{"compound": "ZrTa3C4", "space_group": "Cmmm", "method": "HSE03", "calculated energy gap [eV]": 0.0}
{"compound": "Cs2TeBr4I2", "space_group": "C2/m", "method": "SCAN", "calculated energy gap [eV]": 1.7, "experiment": "Cs2TeBr4I2 (alloy, Fm-3m): band gap 1.73 eV (300 K, UV-vis absorption)"}
{"compound": "AlB2As3", "space_group": "I-4m2", "system": "at 5 GPa", "method": "Hartree-Fock", "calculated energy gap [eV]": 6.9}
{"compound": "Zr3Cu4Si2", "space_group": "P-62m", "system": "on the lattice of Zr3Cu4Ge2", "method": "HISS", "calculated energy gap [eV]": 0.0}
{"compound": "Hf3TeS2H3Br3", "space_group": "Cm", "method": "optB88-vdW", "calculated energy gap [eV]": 2.0}
{"compound": "Ge4TeSSe6", "space_group": "P3m1", "method": "rVV10", "calculated energy gap [eV]": 0.0}
{"compound": "Ti2PtNiGe2", "space_group": "R3m", "method": "PBEsol", "calculated energy gap [eV]": 0.8}
{"compound": "ZrMo5", "space_group": "Cmmm", "method": "HSE06", "calculated energy gap [eV]": 0.0}